First-principles data

orthorhombic Al4As3N (Amm2), (001)-plane biaxial strain: +0.5% | DFT (r2SCAN) (remark: doubtful: the average over energy may be far from the value at the Fermi level itself, and can even change the other way) | density of states N(E) averaged over approximately EF ± 0.2 eV 0.077 states/eV per atom
tetragonal GeHg2Te4 (I-4) | optB88-vdW (remark: without LO-TO splitting) | highest-frequency Γ mode without LO–TO splitting 227 1/cm
hexagonal boron phosphide (P63/mmc), at p = 2 GPa | GFN1-xTB (tight binding) (remark: doubtful: it relaxed to a cell whose proportions differ from the given one's by over 8%; without LO-TO splitting) | highest-frequency Γ mode without LO–TO splitting 324 1/cm; vs experimental value: BP (zinc blende, F-43m) at ambient pressure: highest zone-centre phonon 794 cm⁻¹ (300 K, Raman scattering)
hexagonal Br2HY (P63/mmc), (0001)-plane biaxial strain: +2.4% | DFT (LDA) | E_strained − E_unstrained 9.080 meV per atom | half-trace of the in-plane stress tensor (compression negative) 2.838 GPa